DFT results

Mg3ZnO4 [Cmmm] by RPBE -> volume 10.2 Å³/atom
Ge2VSbTe5 [P3m1] by LDA -> volume 26.5 Å³/atom
NiRu [Pm-3m] by GGA-PBEsol -> volume 11.9 Å³/atom
berthierite (FeSb2S4), -1.2% equibiaxial strain in (001) by GGA-PBEsol -> volume 18.7 Å³/atom [expt.: unstrained FeSb2S4 (Pnma): volume = 21.65 Å³/atom (diffraction)]
LaY3O6 [Pm] by MACE-MPA-0 (machine-learned potential) -> volume 14.6 Å³/atom
cubic CuCr2O4 by PET-OMat-S (machine-learned potential) -> volume 10.8 Å³/atom [expt.: CuCr2O4 (I41/amd): volume = 10.13 Å³/atom (295 K, diffraction)]
tetragonal InTe [I4/mcm] by revPBE -> volume 35.9 Å³/atom [expt.: InTe (Fm-3m): volume = 29.22 Å³/atom (diffraction)]
Fe2Ni [I4/mmm], +1.6% equibiaxial strain in (001) by MACE-MPA-0 (machine-learned potential) -> volume 11.7 Å³/atom
RuIrO4 [Cmmm], -1.6% equibiaxial strain in (010) by MACE-MPA-0 (machine-learned potential) -> volume 10.8 Å³/atom
La2GeBr2 [R-3m] by MACE-MPA-0+D3(BJ) (machine-learned potential) -> volume 34.0 Å³/atom
V6OsGe [Pm-3], under uniaxial strain of +1.5% in the [110] direction by MACE-MPA-0 (machine-learned potential) -> volume 13.4 Å³/atom
ScHf3Al12 [P4mm] by MACE-MPA-0 (machine-learned potential) -> volume 17.0 Å³/atom
Ge2SiN4 [I-42d] by GGA-PBE -> volume 11.0 Å³/atom
chalcopyrite CdSiAs2, +4.5% equibiaxial strain in (001) by GGA-PBE -> volume 25.5 Å³/atom
SrCaPt3O8 [R3m] by SevenNet-0 (machine-learned potential) -> volume 14.2 Å³/atom
RuCoNi2Si8 [P2/m], pressure: 5 GPa by GGA-PBE -> volume 13.2 Å³/atom